First-principles data

compound, symmetry, case, functional, remark, result, experiment
Mg3ZnInAsSe4, R3m, -, r²SCAN, -, calculated least direct gap 1.24 eV, -
LiGe2Br5, Imm2, -, r2SCAN+rVV10, -, calculated least direct gap 2.43 eV, -
LiMgAlF6, P312, temperature: 300, "Boltzmann equation in PET-MAD, on a structure that the potential relaxed and DFT didn't", -, share of the lattice thermal conductivity that is tunnelling between modes at 300 K by the Boltzmann equation in a learned potential 13.00 %; share of the heat-carrying phonons' scattering that is by four-phonon collisions at 300 K by the Boltzmann equation in a learned potential 16.0 %; free path beyond which half of the heat is carried at 300 K by the Boltzmann equation in a learned potential 6.9 nm; lattice thermal conductivity along a at 300 K by the Boltzmann equation in a learned potential 4.93 W/(m K); lattice thermal conductivity along b at 300 K by the Boltzmann equation in a learned potential 4.93 W/(m K); lattice thermal conductivity along c at 300 K by the Boltzmann equation in a learned potential 2.34 W/(m K), -
NaTiS2, P63/mmc, (10-12) surface, r²SCAN, -, work function 4.07 eV, -
Co2B, I4/mcm, (112) surface, r²SCAN, -, work function 4.46 eV, -
Na2ZnSn4Ge, Cc, -, r²SCAN, -, density 5.13 g/cm³; energy above competing phases -6 meV/atom; cohesive energy 2.74 eV/atom, -
Hf5N4, P-3m1, -, r²SCAN, -, shear modulus 151 GPa; Young's modulus 376 GPa, -
W4Mo3Te6S8, P-3, -, r2SCAN+rVV10, -, density 7.34 g/cm³; energy above competing phases 16 meV/atom; cohesive energy 4.98 eV/atom, -
Mg2SiO4, Pnma, temperature: 300, "Boltzmann equation in PET-MAD, on a structure that the potential relaxed and DFT didn't", -, "mean lattice thermal conductivity at 300 K by the Boltzmann equation in a learned potential 10.10 W/(m K); lattice thermal conductivity in its best direction at 300 K by the Boltzmann equation in a learned potential 13.44 W/(m K); lattice thermal conductivity in its worst direction at 300 K by the Boltzmann equation in a learned potential 5.32 W/(m K); ratio of the best direction's lattice thermal conductivity to the worst's at 300 K by the Boltzmann equation in a learned potential 2.53; mean lattice thermal conductivity with one isotope of each element at 300 K by the Boltzmann equation in a learned potential 10.24 W/(m K); mean width of the phonons, as a share of their frequency, at 300 K by the Boltzmann equation in a learned potential 1.28 %", "thermal conductivity 3 W/(m K) (forsterite, ceramic, approximate typical value)"
Ir2B3, P63/mmc, -, G0W0 from r2SCAN, -, lifetime of electrons at 2 eV by G0W0 8.5 fs; inelastic mean free path of electrons at 2 eV by G0W0 5.5 nm; inelastic mean free path of electrons at 5 eV by G0W0 1.5 nm; lifetime of holes at 2 eV by G0W0 6.8 fs; inelastic mean free path of holes at 2 eV by G0W0 4.0 nm, -
CaSn3Te4, R3m, -, r2SCAN+rVV10, without LO-TO splitting, highest zone-center phonon 172 cm⁻¹, -
LaC2, Immm, -, r²SCAN, -, density 5.50 g/cm³; energy above competing phases -47 meV/atom; cohesive energy 6.74 eV/atom; states at Fermi level 0.30 per eV per atom, "LaC2 (tetragonal, I4/mmm): density 5.29 g/cm³ (298 K)"
MgAl2GeN4, Pmn21, -, r2SCAN+rVV10, -, density 3.91 g/cm³; energy above competing phases 5 meV/atom; cohesive energy 5.30 eV/atom, -
alpha-SnWO4, -, -, r²SCAN, -, volume 13.8 Å³ per atom, volume 13.65 Å³/atom (diffraction)
Rh8Zn3Si5, Pm, -, r²SCAN, -, formation energy -0.60 eV per atom, -
AlTeBr, Pbca, -, "a calculation of effective masses (r2SCAN on HSE06+D3's structure, without spin-orbit coupling)", -, holes' distance to the next band at their edge 0.12 eV, -
RbGaSi7P2, P21/m, temperature: 300, HSE, -, lattice thermal conductivity in its best direction at 300 K by the Boltzmann equation in HSE06 14.79 W/(m K); mean lattice thermal conductivity with one isotope of each element at 300 K by the Boltzmann equation in HSE06 9.52 W/(m K); share of the heat-carrying phonons' scattering that is by four-phonon collisions at 300 K by the Boltzmann equation in HSE06 7.6 %; free path beyond which half of the heat is carried at 300 K by the Boltzmann equation in HSE06 26.8 nm; lattice thermal conductivity along a at 300 K by the Boltzmann equation in HSE06 10.62 W/(m K); lattice thermal conductivity along b at 300 K by the Boltzmann equation in HSE06 14.79 W/(m K), -
Hf5CuSn3, P63/mcm, spin-orbit: if heavy, "the bands' velocities (r2SCAN, with PBEsol's spin-orbit correction)", -, "plasma energy in r2SCAN, with any correction for spin-orbit coupling 2.48 eV", -
LiTlTe2, I-42d, -, r²SCAN, -, formation energy -0.55 eV per atom, -
MgSiAs2, Pna21, -, r²SCAN, -, bulk modulus 65 GPa, -
karrooite (MgTi2O5), -, -, r²SCAN, -, shear modulus 79.3 GPa; Young's modulus 207 GPa, Young's modulus 250 GPa (298 K)
SrLaAlHfO6, R3, -, r²SCAN, -, formation energy -3.59 eV per atom, -
ZnTeO4, P2/c, -, G0W0 with spin-orbit coupling, -, calculated band gap 3.17 eV, -
LiBe2GaSe4, I-4, -, r²SCAN, -, electronic permittivity by r2SCAN 5.74, -